First-principles data

## lime (CaO), -1.2% axial strain in the [110] direction
r2SCAN+rVV10 results
ΔE vs. the undeformed cell: 1.367 meV atom⁻¹
uniaxial stress (+ tensile, − compressive): -2.453 GPa

## Cu2CdSnSe3Te (space group Amm2, #38)
DFT (PBEsol) results
E_f: -0.28 eV atom⁻¹

## C2H4P4 (space group Cc, #9)
HSE06+D3 results
remark: doubtful
effective mass of electrons: 4.80 m₀

## V6AlSn (space group R-3, #148)
hybrid DFT (HSE06) results
mean density of states in a window of roughly ±0.4 eV centred on E_F: 1.077 states/eV per atom

## K2CaTiSe4 (space group P2/m, #10)
optPBE-vdW results
V/N: 27.3 Å^3/atom

## C26H12F6N2S4 (space group P-1, #2)
PET-MAD-S 1.6+D3(BJ) (machine-learned potential) results
remark: doubtful: the cell isn't fully relaxed
V/N: 11.2 Å^3/atom
experiment: volume 11.30 Å³/atom (296 K, diffraction)

## Zn6STe5 (space group P3m1, #156)
hybrid DFT (HSE06) results
onset of the high-absorption region (α ≥ 10/μm): 3.517 eV
R(589 nm): 22.89 %
real part of the complex refractive index at 589 nm: 2.833
extinction coefficient k at 589 nm: 0.051
real part of the complex refractive index at 193 nm: 2.239
extinction coefficient k at 193 nm: 2.566

## MoNi7 (space group P-6m2), +0.5% biaxial strain in the (0001) plane
DFT (LDA) results
mean density of states in a window of roughly ±0.2 eV centred on E_F: 1.100 states/eV per atom
ΔE vs. the undeformed cell: 0.810 meV atom⁻¹
mean in-plane stress σ_∥ (positive = tensile): 2.373 GPa

## Na3TaF8 (space group C2/c, #15), -2% (100) biaxial strain
PET-OMat-S+D3(BJ) (machine-learned potential) results
V/N: 12.2 Å^3/atom
experiment: unstrained Na3TaF8 (C2/c): volume 12.42 Å³/atom (diffraction)

## MgPd5Cd2 (space group I4/mmm)
r2SCAN+rVV10 results
E_f: -0.47 eV atom⁻¹

## SrLi2Pd (space group Cmcm, #63)
DFT (PBEsol) results
Debye temperature Θ_D from the average sound velocity: 224.3 K

## NbTa4PtAl2 (space group Pm, #6)
hybrid DFT (HSE06) results
remark: doubtful
mean density of states in a window of roughly ±0.2 eV centred on E_F: 0.393 states/eV per atom

## SrPbCl6 (space group R-3)
DFT (PBEsol) results
calculated lowest direct bandgap: 1.694 eV

## GdNiGe (space group P6_3/mmc, #194)
DFT (PBEsol) results
V/N: 18.1 Å^3/atom

## ZrIrAl (space group P-62m, #189)
DFT (r2SCAN) results
V/N: 17.3 Å^3/atom

## VPdGa (space group P6_3/mmc, #194)
DFT (r2SCAN) results
remark: not the ground state; doubtful
theoretical density: 8.880 g/cm^3
mean nearest-neighbour distance: 2.538 angstrom
unit-cell parameter a: 4.343 angstrom
lattice parameter c: 5.199 angstrom
mean bond length between the Pd site and its 11 nearest neighbours: 2.697 angstrom